According to LDA (VWN), zinc-blende GaBi has a density of states within about 0.4 eV of the Fermi energy of 0.141 states/eV per atom.
At the rVV10 level, rhombohedral AcHClI (R3m) shows a second-order elastic constant C44 of 9.24 GPa and a VRH Poisson's ratio of 0.258.
At the HSE06 level, wurtzite InP shows a volume of 25.7 Å³/atom. Experimentally, InP (F-43m) has a volume of 25.03 Å³/atom (diffraction).
At the HISS level, a two-dimensional crystal of NiO2 (2L, θ = 180°, O atop O) shows an E_vac − E_CBM of 6.87 eV.
According to HSE06, cubic PdAu (Pm-3m) (1/1 superlattice) (remark: doubtful: the average over energy may be far from the value at the Fermi level itself, and can even change the other way) has a density of states within about 0.4 eV of the Fermi energy of 0.496 states/eV per atom.
At the r2SCAN level, tetragonal Sc2SeSF2 (P4mm) (1/1 superlattice) shows a calculated band gap Eg of 1.01 eV.
At the HSE06 level, SrAgBiS3 (P21/m) shows an average bond length from S to its 5 closest atoms of 2.876 Å.
At the PBEsol level, Ta2Ti2WRu3 (P4/mmm) (4 + 4 superlattice) shows a K0 of 242 GPa.
At the r2SCAN level, cubic UCo4Sn (F-43m) shows a formation energy per atom of 0.09 eV/atom.
At the HSE06 level, tetragonal ordered ZnS0.5Se0.5 (I-42d) shows a volume of 21.5 Å³/atom.
According to HISS+SOC, a sheet of Co2AsTe2 (two layers, parallel, Te over Co) has a density of states within about 0.2 eV of the Fermi energy of 0.156 states/eV per atom.
According to LDA, Ag2SiSSe2 (Cmc21) has a volume of 21.8 Å³/atom.